## zirconium diarsenide (ZrAs2) (Pnma), (010) surface, 7.3 Å thick
PBEsol results
work function: 4.3 eV

## Mo2S3Se (P3m1), Cr substituting for Mo (next to 3 S and 3 Se), 12.5% Cr
GFN1-xTB (tight binding) results
remark: doubtful: it relaxed to a cell whose proportions differ from the given one's by over 8%
calculated widest gap near the Fermi level: 0.586 eV
calculated gap between filled and empty levels: 0.586 eV
measured: Mo2S3Se (alloy, P63/mmc): optical gap = 1.79 eV (1 layer, photoluminescence)

## GaNbSi2 (P2_1), (001) surface, 10.0 Å thick
PBE results
calculated band gap: 0.0 eV

## In2SeS (R3m), 2D sheet, layer count 4
HSE06@PBE results
calculated smallest direct gap: 1.347 eV

## Al2AsP (Pmc21)
SevenNet-l3i5 (machine-learned potential) results
volume: 22 Å³ per atom

## KLaTi2O6 (I-42m)
PBEsol results
formation energy: -3.1 eV per atom

## HfSi2N4 (R3m)
PET-OMAD-S (machine-learned potential) results
formation energy: -1.1 eV per atom

## Ge3Si5 (Cm), Mg on the Si site (Mg_Si) (site 3 of 5), 1-in-20 replacement
GFN1-xTB (tight binding) results
calculated gap between filled and empty levels: 0.000 eV

## HfZr2TiO8 (Pm)
MACE-MPA-0 (machine-learned potential) results
volume: 21 Å³ per atom

## rock salt lanthanum arsenide, Ca on the La site (Ca_La), 12.5% Ca doping
PBE results
density of states within about 0.4 eV of the Fermi level: 0.326 states/eV per atom

## WC-type molybdenum monocarbide
PBE results
density of states within about 0.2 eV of the Fermi level: 0.210 states/eV per atom
mean Fermi velocity: 5.672 10⁵ m/s

## diniobium carbide (Nb2C) (P-3m1), P on the C site (P_C), 1-in-9 replacement
PBE results
density of states within about 0.4 eV of the Fermi level: 0.513 states/eV per atom